Simulation summary

## InY2 (P63/mmc, #194)
DFT-PBE results
volume: 28.5 Å³/atom
observed: volume = 28.26 Å³/atom (diffraction)

## ZnPtCaSi2 (I4mm, #107), non-spin-polarized
DFT-r2SCAN results
volume: 18.1 Å³/atom

## gamma-LiBO2
DFT-r2SCAN results
volume: 7.1 Å³/atom
observed: LiBO2 (P21/c): volume = 9.26 Å³/atom (diffraction)

## CuCdI3 (R-3m)
optB86b-vdW results
volume: 32.0 Å³/atom

## Ag4Ni3Ge (P-3, #147), non-spin-polarized
r2SCAN+rVV10 results
volume: 14.1 Å³/atom

## rhombohedral In2ZnS4 (R3m, #160)
r2SCAN+rVV10 results
volume: 22.5 Å³/atom
observed: volume = 22.65 Å³/atom (diffraction)

## PaAu3Mg2O6 (C2/m, #12)
DFT-r2SCAN results
volume: 14.1 Å³/atom

## TcLaSi (P4/nmm, #129)
DFT-r2SCAN results
volume: 21.9 Å³/atom

## V2Si2O9 (Pmn21, #31)
DFT-r2SCAN results
volume: 18.0 Å³/atom

## Ba2AlSbO6 (R-3m)
DFT-r2SCAN results
volume: 13.4 Å³/atom

## cristobalite-type BAsO4 (I-4, #82)
r2SCAN+rVV10 results
volume: 11.2 Å³/atom
observed: volume = 11.26 Å³/atom (diffraction)

## Hg2BiF7 (Cc, #9)
DFT-r2SCAN results
volume: 13.8 Å³/atom